Sc3GaO in Pm-3m (on the lattice of Sc3FeO) was studied in PET-OMat-S (machine-learned potential) (remark: without LO-TO splitting), where its highest phonon wavenumber at q = 0 (without LO–TO splitting) equals 450 cm-1.
AgCu in Pm-3m (in the PdCu lattice) was studied in HISS (remark: without LO-TO splitting), where its highest phonon wavenumber at q = 0 (without LO–TO splitting) equals 224 cm-1.
YGaAl2N4 in Pmm2 was studied in PET-OMat-S (machine-learned potential) (remark: without LO-TO splitting), where its highest phonon wavenumber at q = 0 (without LO–TO splitting) equals 684 cm-1.
HgSnAsSb in R3m was studied in PET-OMat-S (machine-learned potential) (remark: without LO-TO splitting), where its highest phonon wavenumber at q = 0 (without LO–TO splitting) equals 203 cm-1.
CaZnOS in P63mc (-0.75% uniaxial strain along [11-20]) was studied in r2SCAN (remark: without LO-TO splitting), where its highest phonon wavenumber at q = 0 (without LO–TO splitting) equals 622 cm-1.
tantalum phosphide in I41md was studied in PBEsol (remark: without LO-TO splitting), where its highest phonon wavenumber at q = 0 (without LO–TO splitting) equals 409 cm-1. As measured, it has a highest zone-centre phonon of 410.9 cm⁻¹ (non-centrosymmetric body-centred tetragonal (NbAs type), single crystal, 300 K, polarized micro-Raman).
K2Li2SnSe4 in C2/m was studied in PBEsol (remark: without LO-TO splitting), where its highest phonon wavenumber at q = 0 (without LO–TO splitting) equals 427 cm-1.
Cs2LiAlCl6 in Fm-3m ((111) in-plane biaxial strain of +2.25%, no out-of-plane cell relaxation) was studied in vdW-DF-cx (remark: without LO-TO splitting), where its highest phonon wavenumber at q = 0 (without LO–TO splitting) equals 339 cm-1.
Within PBEsol, TiTa2W3 in Cmm2 (remark: without LO-TO splitting) is found to have a highest phonon wavenumber at q = 0 (without LO–TO splitting) of 221 cm-1.
Within GFN1-xTB (tight binding), SnGe6Si in P3m1 (under 0.5 GPa pressure) (remark: without LO-TO splitting) is found to have a highest phonon wavenumber at q = 0 (without LO–TO splitting) of 314 cm-1.
Within r2SCAN, RhAsS in Pca21 (remark: without LO-TO splitting) is found to have a highest phonon wavenumber at q = 0 (without LO–TO splitting) of 386 cm-1.
Au2TiF6 in P-31m was studied in AM05 (remark: without LO-TO splitting), where its highest phonon wavenumber at q = 0 (without LO–TO splitting) equals 580 cm-1.
HfIrGa in F-43m was studied in PBEsol (remark: without LO-TO splitting), where its highest phonon wavenumber at q = 0 (without LO–TO splitting) equals 166 cm-1.
Within LDA, tin sesquisulfide in C2/m (remark: without LO-TO splitting) is found to have a highest phonon wavenumber at q = 0 (without LO–TO splitting) of 293 cm-1.
Within r2SCAN, Cd5Sn3Se8 in R-3m (-1.5% isotropic strain within the (0001) plane) (remark: without LO-TO splitting) is found to have a highest phonon wavenumber at q = 0 (without LO–TO splitting) of 158 cm-1.
Within HSEsol, CsRb3S2 in P-4m2 (remark: without LO-TO splitting) is found to have a highest phonon wavenumber at q = 0 (without LO–TO splitting) of 184 cm-1.